Simulation summary

Compound	Symmetry	System	experiment	Functional	Remark	Result
demicheleite-(Br) (BiSBr)	Pnma	+1% biaxial strain in the (010) plane	-	r2SCAN+D4	doubtful	hole mass (harmonic mean over directions) 1.226 m_e
S1 Se1 Sn1	C2/m, monoclinic	uniaxially strained by -1.5% along [010]	-	PBE+D3(BJ)	-	longest distance from Se to its first shell of neighbours 2.723 Å; mean transverse strain 0.478 %
Al2 Te3	P-3m1, trigonal	uniaxially strained by -2.4% along [11-20]	-	PBE+D3(BJ)	-	density of states within about 0.2 eV of the Fermi level 0.358 states/eV per atom; energy relative to the unstrained cell 3.468 meV/atom; uniaxial stress, positive in tension -1.620 GPa
Hf1 Se4 Zr1	I-4m2, tetragonal	-	-	SevenNet-0+D3(BJ) (machine-learned potential)	-	bulk modulus 40 GPa
fcc Cu	-	-	volume = 11.50 Å³/atom (diffraction)	DFT (PBEsol)	-	volume 11.3 Å³/atom
Se2 Zr1	Fm-3m, cubic	-	-	LAK	doubtful: it includes the strain energy of another functional's geometry	energy relative to the P21/c structure 248.7 meV/atom
Ge1 Te1	F-43m, cubic	-	Ge1 Te1 (R3m): formation enthalpy = -7.8 kcal/mol, or -0.169 eV/atom (298 K)	rev-vdW-DF2	-	formation energy 0.21 eV/atom
LuAlO3	R-3c	-	-	DFT (PBEsol)	without LO-TO splitting	highest zone-center phonon 762 cm-1